Calculated properties

Q: What does HISS+SOC give for ReTaS3Se (space group P3m1, no. 156)?
A: The theoretical bandgap is 0.00 eV.

Q: What does AM05 give for Sc4Se5S (space group Pm, no. 6) (remark: doubtful: it includes the strain energy of another functional's geometry)?
A: The formation energy per atom is -1.69 eV atom⁻¹.

Task: estimate the r²SCAN result for Sc2MgO (space group R-3m, no. 166).
Answer: a 3.229 angstrom, c lattice constant 22.91 angstrom, density 3.135 g/cm3 and mean nearest-neighbour distance 2.468 angstrom

Q: What does DD-r2SCANH give for Ga4Se3S (space group P6_3mc, no. 186)?
A: The theoretical smallest valence-to-conduction band gap at the same k-point is 2.352 eV.

Task: estimate the LDA result for P (space group R-3m) (at 4 GPa) (remark: without LO-TO splitting).
Answer: ω_max(Γ) 555 1/cm
Experiment gives P (orthorhombic A17 black phosphorus, Cmce) at ambient pressure a highest zone-centre phonon of 467 cm⁻¹ (Raman).

Q: What does r²SCAN give for TiCr2SiC4 (space group P3m1) (remark: doubtful: the average over energy may be far from the value at the Fermi level itself, and can even change the other way)?
A: The DOS near EF (about ±0.2 eV) is 0.332 states/eV per atom.

Task: estimate the PBEsol result for Sn2FeMn (space group Fm-3m, no. 225).
Answer: bulk modulus B 104 GPa

Task: estimate the PBEsol result for Zn2Be2STe3 (space group P-4m2, no. 115).
Answer: theoretical bandgap 1.22 eV